DFT results

Cs4S3SnTe (space group R3m, no. 160)
functional: PET-OMAD-S (machine-learned potential)
VRH shear modulus G: 4.66 GPa
E_VRH: 12.31 GPa
highest Γ-point phonon frequency of the simulation cell: 321.2 cm⁻¹
energy of mixing ΔE_mix (reference states: Cs4SnS4 and Cs4SnTe4, both in space group P-43m): 18.22 meV per atom
Poisson's ratio νH in the Hill approximation: 0.319
aggregate compressional wave velocity VP: 2.084 km s⁻¹

B20 CrSi(001) slab, 9.1 Å film
functional: DFT (r2SCAN)
remark: doubtful
workfunction: 4.40 eV
lab value: CrSi (P213): work function = 3.47 eV (298 K)

Ta2O5 (space group Pbam)
functional: DFT-PBEsol
cell parameter a: 5.690 angstrom
unit-cell parameter b: 11.99 angstrom
unit-cell parameter c: 3.566 angstrom

Pb2SSe(100) slab (space group P4/nmm, no. 129), 8.6 Å film
functional: DFT (r2SCAN)
nearest-neighbor distance averaged over all atoms: 2.796 angstrom
distance between the top and bottom atomic planes of the slab: 6.560 angstrom
shortest interatomic contact: 2.746 angstrom

In2NP(11-20) slab (space group R3m, no. 160), 3.8 Å film
functional: DFT (LDA)
ionisation energy: 5.52 eV

HfSe4Ti (space group P-3m1, no. 164), neutral Ti-site vacancy (V_{Ti}), 24-atom cell, from the pure elements
functional: PBE+D3(BJ)
ΔEf: 5.80 eV

Al2Ga2InSb5(11-20) slab (space group R3m, no. 160), 4.5 Å film
functional: DFT-PBE
nearest-neighbor distance averaged over all atoms: 2.664 angstrom
distance between the top and bottom atomic planes of the slab: 3.163 angstrom
shortest interatomic contact: 2.639 angstrom

S3SeSnZr (space group P3m1, no. 156)
functional: PBE+D3(BJ)
cell parameter a: 3.680 angstrom
unit-cell parameter c: 11.78 angstrom

Na9PSb2 (space group Immm, no. 71)
functional: DFT-PBEsol
average distance from Sb to its 8 nearest neighbors: 3.258 angstrom

BaPbS2(11-20) slab (space group R-3m, no. 166), 4.3 Å film
functional: DFT-PBEsol
nearest-neighbor distance averaged over all atoms: 2.730 angstrom
distance between the top and bottom atomic planes of the slab: 2.171 angstrom
shortest interatomic contact: 2.647 angstrom

Al2Cu, (100) surface slab, about 13 Å thick, with Ru for the outermost Cu
functional: DFT-PBE
spin polarisation in the vicinity of the Fermi level: -16.01 %
maximum atom-resolved spin moment: 0.395 Bohr magnetons

AlMg5Zn2 (space group Amm2, no. 38)
functional: DFT (r2SCAN)
average volume per atom: 18.9 Å³ per atom

AlInSb2(110) slab (space group I-42d, no. 122), 4.5 Å film
functional: HSE06@PBE
ionisation energy: 5.25 eV

wurtzite InN (space group P63mc), (11-20) surface, 5.3 Å film
functional: hybrid DFT (HSE06)
calculated VBM–CBM gap: 1.30 eV
lab value: bulk InN (P63mc): band gap = 0.68 eV (300 K, direct)

Au5Eu (space group P6/mmm, no. 191)
functional: DFT-PBEsol
average volume per atom: 20.3 Å³ per atom
lab value: volume = 20.53 Å³/atom (diffraction)

Pt2Si3(0001) slab (space group P63/mmc, no. 194), 18.0 Å film
functional: DFT-PBE
density of states within about 0.2 eV of the Fermi energy: 0.306 states/eV per atom